Simulation summary

## spinel In2CdSe4, temperature: 600, bands: hse06, carriers: holes, doping: 19
AMSET without the carriers' screening of phonons (r²SCAN's bands fitted to HSE06's, with spin-orbit coupling) results
Seebeck coefficient with 10¹⁹ holes per cm³ at 600 K by AMSET: 543 μV/K
peak power factor with holes at 600 K by AMSET: 9.6 μW/(cm K²)
peak power factor with holes at 600 K by AMSET along the best axis: 9.6 μW/(cm K²)
ratio of the best axis's peak power factor with holes at 600 K by AMSET to the worst axis's at that doping: 1.0
peak figure of merit with holes at 600 K for an assumed lattice: 0.49

## LaAuGe [P63mc]
DFT-r2SCAN results
volume: 23.9 Å³ per atom
expt.: volume 23.45 Å³/atom (diffraction)

## SnTi2CaO6 [R3]
DFT-r2SCAN results
calculated least direct gap: 1.82 eV

## GeS2 [P42/nmc]
r²SCAN+D4 with independent particles and HSE06's gap, where absorption reaches 1 per μm results
remark: by direct transitions alone, 0.35 eV above the indirect gap
photon energy at which absorption reaches 1 per μm: 2.62 eV